DFT results

AgIn2F7 [R-3m] (-2.25% uniaxial strain along [0001], other dimensions held) was studied in PET-OMAD-S (machine-learned potential), where its E_strained − E_unstrained equals 3.131 meV/atom and its uniaxial tensile stress (negative in compression) equals -3.434 GPa.
Within WC, VSi [P213] is found to have a density of states within about 0.2 eV of the Fermi energy of 0.499 states/eV per atom.
Within HSE06, Ba2SiOSe3 [P21/m] is found to have a theoretical lowest direct band-gap energy E_dir of 3.427 eV.
RbLi3In4H4 [Pm] was studied in PBEsol (remark: doubtful: the gap is so narrow that the bands may be inverted), where its CBM effective mass equals 0.04 m_0.
rhombohedral magnesium cadmium zinc telluride Mg₂Cd₂ZnTe₅ [R3m, #160] was studied in MACE-MPA-0 (machine-learned potential) (remark: without LO-TO splitting), where its highest phonon wavenumber at q = 0 (without LO–TO splitting) equals 174 1/cm.
orthorhombic Cs₃H₂F [Cmmm, #65] was studied in r²SCAN, where its V/N equals 30.0 Å³/atom.
Within r²SCAN, orthorhombic LiAgCu₄Ga₂S₈ [Amm2, #38] is found to have a longest Ga–X distance (X = first-shell neighbor) of 2.300 Å.
double perovskite Ba₂UZnO₆ ((001)-plane biaxial strain: +3%) was studied in PBEsol, where its E_strained − E_unstrained equals 11.66 meV/atom and its mean in-plane stress σ∥ (positive = tensile) equals 3.984 GPa.
Within r²SCAN, trigonal Ga₅AlP₅As [P3m1, #156] is found to have a V/N of 20.7 Å³/atom.
Within AM05, hexagonal titanium indium oxide Ti₄InO₃ [P6₃/mmc, #194] (remark: doubtful: it includes the strain energy of another functional's geometry) is found to have a ΔHf of -1.93 eV per atom.
Within r²SCAN, tetragonal iron palladium antimonide FePd₆Sb [P4/mmm, #123] ((001)-plane biaxial strain: +3%) is found to have a magnetization M of 0.58 μ_B/atom.
Experiment gives TiS2 (P-3m1) a volume of 18.96 Å³/atom (diffraction). monoclinic titanium sulfide TiS₂ [C2/m, #12] was studied in r²SCAN, where its V/N equals 22.1 Å³/atom.